Calculated properties

HSE06 hybrid DFT run on silicon diphosphate (space group P63/m) finished: computed Eg = 8.27 eV
HSEsol run on K2CdH4 (potassium cadmium hydride) (space group Pnma) finished: computed Eg = 4.77 eV
r2SCAN meta-GGA run on Al2Co3FeThY (space group Pmma) finished: computed Eg = 0.00 eV
HSEsol run on Lu3Ba4HO7Br2 (space group I4mm) finished: computed Eg = 5.17 eV
DD-RSH-CAM with spin-orbit coupling run on Mg5Ba5Li4K6H30 (space group R3m) finished: computed Eg = 3.54 eV
HSE06 hybrid DFT run on MgZn7O8 (space group P3m1) finished: computed Eg = 2.80 eV
HSE06 hybrid DFT run on LaBiO4 (lanthanum bismuth oxide) (space group P21) finished: computed Eg = 2.17 eV
r2SCAN meta-GGA run on indium(III) phosphate (space group Pmn21) finished: computed Eg = 3.39 eV; vs experiment: InPO4 (orthorhombic, Cmcm): band gap 4.5 eV
HSE06 hybrid DFT run on Ti3AlZn3LaO12 (space group R-3) finished: computed Eg = 3.20 eV
HSE06 hybrid DFT run on CaPd3O4 (space group Pm-3n) finished: computed Eg = 0.34 eV; vs experiment: band gap 0.25 eV (cubic NaPt3O4-type, ceramic, transport measurements)
HSE06 hybrid DFT run on Zn2SeS (space group Pna21) finished: computed Eg = 2.92 eV
HSE06 hybrid DFT run on La3InO6 (lanthanum indium oxide) (space group Cmc21) finished: computed Eg = 4.28 eV
r2SCAN meta-GGA run on La2Zr3N6 (lanthanum zirconium nitride) (space group C2/m) finished: computed Eg = 0.95 eV
G0W0 with spin-orbit coupling run on zircon-type tantalum orthoborate finished: computed Eg = 5.63 eV
DD-r2SCANH with spin-orbit coupling run on MgSnI4 (space group P2/m) finished: computed Eg = 3.30 eV
r2SCAN meta-GGA run on TiCrC2 (titanium chromium carbide) (space group P21/m) finished: computed Eg = 0.00 eV
r2SCAN meta-GGA run on Ta6PdSn (space group Pmma) finished: computed Eg = 0.00 eV
HSE06 hybrid DFT run on Mg2InSbO6 (space group R3) finished: computed Eg = 4.07 eV
r2SCAN+rVV10 run on Mg9Sb2AsN3 (space group Cmmm) finished: computed Eg = 1.44 eV
HSE06 hybrid DFT run on Sc3CuSiS7 (space group P63) finished: computed Eg = 2.56 eV
HSE06 hybrid DFT run on olivine cadmium orthogermanate finished: computed Eg = 2.83 eV; vs experiment: optical gap 3.15 eV (taken as an indirect transition, at an unstated temperature, from photoelectrolysis spectra)
r2SCAN meta-GGA run on hafnium zirconate (space group P21/c) finished: computed Eg = 4.37 eV
HSE06 hybrid DFT run on KNa3Pd10P20 (potassium sodium palladium phosphide) (space group P-1) finished: computed Eg = 1.18 eV
r2SCAN+rVV10 run on NaTa2Sb (sodium tantalum antimonide) (space group P4/nmm) finished: computed Eg = 0.00 eV